Computed values

crystal	symmetry	case	theory	remark	result	observed
MgInSnBi	P4mm	(110) surface, 14.6 Å film	LDA	doubtful	density of electronic states g(E) within roughly 0.2 eV on either side of the Fermi level 0.419 states/eV per atom	-
WMoS<sub>2</sub>Se<sub>2</sub>	C2/m, No. 12	nanosheet, 2-layer-thick film	r2SCAN+D3(BJ)	-	theoretical electronic band gap 1.5 eV	WMoS2Se2 (alloy, P63/mmc): optical gap 1.74 eV (nanostructure, UV-Vis absorbance)
Pt9Zn2Sn	P4/mmm	neutral Pt vacancy (site 4 of 4), 24-atom cell	HSE06	-	density of electronic states g(E) within roughly 0.4 eV on either side of the Fermi level 0.520 states/eV per atom	-
Nb6MoSn	Pm-3	Pb substituting for Sn, 1 in 4	HSE06	-	density of electronic states g(E) within roughly 0.4 eV on either side of the Fermi level 0.552 states/eV per atom	-
B8 AlP	-	Re at the Al position, 1-in-24 replacement	r²SCAN	-	density of electronic states g(E) within roughly 0.4 eV on either side of the Fermi level 0.206 states/eV per atom	-
Nb2WSi3C6	P3m1	As substituting for C (site 1 of 6), 1 in 24	r²SCAN	-	density of electronic states g(E) within roughly 0.4 eV on either side of the Fermi level 0.275 states/eV per atom	-
Ca<sub>6</sub>S<sub>5</sub>	C2/m, No. 12	neutral S vacancy (site 2 of 3), 33-atom supercell	HSE06	-	theoretical widest DOS gap near the Fermi level E<sub>F</sub> 1.991 eV; theoretical energy gap between occupied and unoccupied states 0.736 eV	-
Ru<sub>2</sub>Co	P-3m1, No. 164	(0001) facet, 18.9 Å thick film	PBEsol	-	average distance from each atom to its closest neighbor 2.529 angstrom; film thickness (nucleus to nucleus) 16.56 angstrom; separation of the closest pair of atoms 2.485 angstrom	-